First-principles data

compound  space group  case  theory  remark  static relative permittivity  experiment
cubic Li2S  -  +3.6% biaxial strain in the (110) plane, other dimensions held  PBE  -  8.9  -
wurtzite CdTe  -  -  PBE  doubtful  12.4  CdTe (zincblende, F-43m): static permittivity = 10.2 (300 K)
LaOCl  No. 129  on the lattice of YOCl  PBE  -  11.7  LaOCl (P4/nmm): static permittivity = 10.8 (nanostructure, along c)
elpasolite Cs2LiYCl6  Fm-3m  at 1.5 GPa  LDA  -  8.0  -
Ag2HgI4  I-4  +2.4% biaxial strain in the (001) plane, other dimensions held  PBEsol  doubtful  8.9  -
zircon-type ScPO4  -  -0.75% uniaxial strain along [110]  PBEsol  -  11.4  -
BaSe  No. 225  on the lattice of SrSe  PBE  -  11.6  unstrained BaSe (Fm-3m): static permittivity = 10.7
AgYO2  No. 194  +2.4% biaxial strain in the (0001) plane  PBE  -  12.0  -
K2NiF4-type SnBa2O4  -  +3% biaxial strain in the (110) plane, other dimensions held  PBEsol  -  26.4  -
hexagonal La2O3  P-3m1  +3% biaxial strain in the (0001) plane  PBE  -  38.5  unstrained La2O3 (P-3m1): static permittivity = 30 (approximate)
SiSSe  P3m1  -  r2SCAN+D3(BJ)-ATM  -  11.9  -
ZrLi2TeO6  No. 146  -  PBE  -  22.7  -
TlCl  No. 63  -  PBEsol  -  22.7  TlCl (Pm-3m): static permittivity = 32
VLi3O4  No. 31  +0.8% uniaxial strain along [010]  PBE  -  7.0  unstrained VLi3O4 (Pmn21): static permittivity = 6.65 (powder, microwave dielectric measurement)
SrZnF4  P4/mmm  -  PBEsol  -  40.0  -
SnGeC14  No. 115  -0.5% biaxial strain in the (001) plane  PBE  -  7.9  -
Ti2Sc2O7  No. 12  +1.5% uniaxial strain along [100], other dimensions held  PBEsol  -  16.4  -
AgCsO  No. 139  started as I4/mmm  PBEsol  -  7.6  -
stishovite (SiO2)  P42/mnm  -3.6% uniaxial strain along [110], other dimensions held  PBEsol  -  10.0  unstrained SiO2 (amorphous, fused silica): static permittivity = 3.78
AlGaN2  No. 156  +2% biaxial strain in the (11-20) plane, other dimensions held  PBEsol  -  10.0  -
TiSiC2  R3m  on the lattice of ZrSiC2  r2SCAN  -  19.6  -
Li5SbO5  No. 12  +3% uniaxial strain along [001], other dimensions held  PBEsol  -  13.9  -
SrSnO3  Pm-3m  on the lattice of SrTiO3  PBE  -  26.1  unstrained SrSnO3 (perovskite, Pnma): static permittivity = 18 (ceramic, 293 K, at 1 MHz)
HfIn2MgO6  No. 164  +2.25% uniaxial strain along [11-20], other dimensions held  r2SCAN  -  21.2  -
MgO  No. 223  -  PBEsol  -  4.6  MgO (Fm-3m): static permittivity = 9.7 (298 K)
magnesite (MgCO3)  No. 167  +2.4% uniaxial strain along [11-20]  PBE  -  7.3  unstrained MgCO3 (R-3c): static permittivity = 8.1 (291 K, at 0.2 MHz)
marcasite-type OsP2  Pnnm  +2% uniaxial strain along [100]  r2SCAN  doubtful  27.9  -
MgHgS2  No. 156  -  PBE  doubtful  12.7  -
2H-PbI2  No. 164  -3.6% biaxial strain in the (0001) plane  PBE+D3(BJ)  -  14.8  unstrained PbI2 (P-3m1): static permittivity = 20.8 (at 0.5-1 MHz)
wurtzite LiF  -  +1% biaxial strain in the (11-20) plane  PBEsol  -  4.4  unstrained LiF (cubic): static permittivity = 8.9 (at 16.5 GHz)
wurtzite AlP  No. 186  +3% uniaxial strain along [1-100]  r2SCAN+D3(BJ)-ATM  -  9.7  unstrained AlP (zincblende, F-43m): static permittivity = 9.8 (298 K)
AlScN2  No. 166  -  r2SCAN+D3(BJ)-ATM  -  29.0  -